DFT results

AlB3P4 (P-43m, No. 215) by GW (G0W0 from PBE) => theoretical VBM–CBM gap 1.5 eV
Sn2MgCdO4, sheet by hybrid DFT (HSE06) => theoretical VBM–CBM gap 2.5 eV
Al5GaPAs2Sb3 (Pm) by DFT-PBE => theoretical VBM–CBM gap 0.5 eV
ordered Mg0.5Zn0.5O (Pmn21, No. 31), (100) surface, t_film = 9.9 Å by HSE06@PBE => theoretical VBM–CBM gap 3.8 eV; vs observed: Mg0.5Zn0.5O (alloy): band gap = 4.5 eV (film, metastable solid solution)
rhombohedral indium oxide by GW (G0W0 from PBE) => theoretical VBM–CBM gap 2.2 eV; vs observed: band gap = 3.0 eV (corundum type, approximate)
Sn2Ge2H, isolated sheet by DFT-PBE (remark: doubtful: so small a gap may close between the k-points) => theoretical VBM–CBM gap 0.1 eV
PbPTe3 (R-3, No. 148), isolated sheet, 2 layers thick by DFT (LDA) => theoretical VBM–CBM gap 0.9 eV
GeSc2Se2S2 (Imm2, No. 44) by DFT (LDA) => theoretical VBM–CBM gap 0.5 eV
CuAsS, (001) thin film, roughly 11 angstroms thick by PBE+D4 => theoretical VBM–CBM gap 0.0 eV
HfTiSi2 (P21/m), (010) surface, 9.3 Å film by DFT (LDA) => theoretical VBM–CBM gap 0.0 eV
TiNbRu2 (Fm-3m, No. 225), (110) surface, t_film = 6.6 Å by optB88-vdW => theoretical VBM–CBM gap 0.0 eV
ordered In0.5Ga0.5S (P3m1, No. 156), isolated sheet, 3 layers thick by HSE06@PBE => theoretical VBM–CBM gap 2.1 eV
Sb2O3 (Pccn), (001) surface, 10.8 Å film by hybrid DFT (HSE06) => theoretical VBM–CBM gap 2.9 eV; vs observed: bulk Sb2O3 (Pccn): band gap = 3.32 eV (powder, UV-Vis diffuse reflectance)
3R-copper indium oxide by HSE06+D3(BJ) => theoretical VBM–CBM gap 1.5 eV
lead selenide, (001) thin film, roughly 9 angstroms thick by DFT (LDA) => theoretical VBM–CBM gap 0.7 eV
HfZrTiSnS8, sheet by DFT-PBEsol => theoretical VBM–CBM gap 0.7 eV
rock-salt ScN (Fm-3m) by hybrid DFT (HSE06) => theoretical VBM–CBM gap 0.9 eV; vs observed: band gap = 0.9 eV
ordered In0.5Ga0.5Sb (P3m1, No. 156), (11-20) surface, t_film = 4.5 Å by vdW-DF-cx => theoretical VBM–CBM gap 1.4 eV; vs observed: bulk In0.5Ga0.5Sb (alloy, F-43m): band gap = 0.43 eV
W3Ni (Pm-3m) by DFT-PBEsol => theoretical VBM–CBM gap 0.0 eV
SrPb2BaHF7 (Amm2, No. 38) by DFT-PBEsol => theoretical VBM–CBM gap 3.1 eV
PdNiSi2, (010) film, about 11 Å thick (on the ordered crystal's own axes) by DFT-PBEsol => theoretical VBM–CBM gap 0.0 eV
ordered WSe1.5S0.5 (Cm, No. 8), isolated sheet, 2 layers thick by DFT (LDA) => theoretical VBM–CBM gap 1.3 eV
ordered Ga0.5Al1.5S3 (Cm, No. 8), (010) surface, t_film = 5.4 Å by HSE06@PBE => theoretical VBM–CBM gap 2.9 eV
BiSb5Se3Te6 (Cm, No. 8), isolated sheet, 1L by DFT-PBE => theoretical VBM–CBM gap 0.7 eV
SnSi2Ge3 (I-4m2, No. 119), (100) surface, 4.1 Å slab, dangling bonds saturated with H by HSE06@PBE => theoretical VBM–CBM gap 2.1 eV
WSSe (Cm, No. 8), isolated sheet, 2 layers thick by DFT-PBE => theoretical VBM–CBM gap 1.1 eV; vs observed: WSSe (P3m1): optical gap = 1.84 eV (film, 1 layer, photoluminescence band centre)
ordered Cd0.5Mg0.5S (P3m1, No. 156), (11-20) surface, t_film = 4.1 Å by HSE06@PBE => theoretical VBM–CBM gap 3.9 eV
CaMgGe (F-43m, No. 216), (110) surface, t_film = 14.4 Å by DFT-PBE => theoretical VBM–CBM gap 0.7 eV
dhcp aluminum (P63/mmc, No. 194) by SCAN => theoretical VBM–CBM gap 0.0 eV; vs observed: Al (phase not stated): band gap = 0 eV (a metal, no gap)
W5Mo2 (Fmmm, No. 69) by DFT-PBE => theoretical VBM–CBM gap 0.0 eV
RuNiAl4 (R-3m), (11-20) surface, 4.0 Å film by DFT (LDA) => theoretical VBM–CBM gap 0.0 eV
CoCuGeSi (Pmn21, No. 31), (010) surface, t_film = 5.6 Å by DFT (LDA) => theoretical VBM–CBM gap 0.0 eV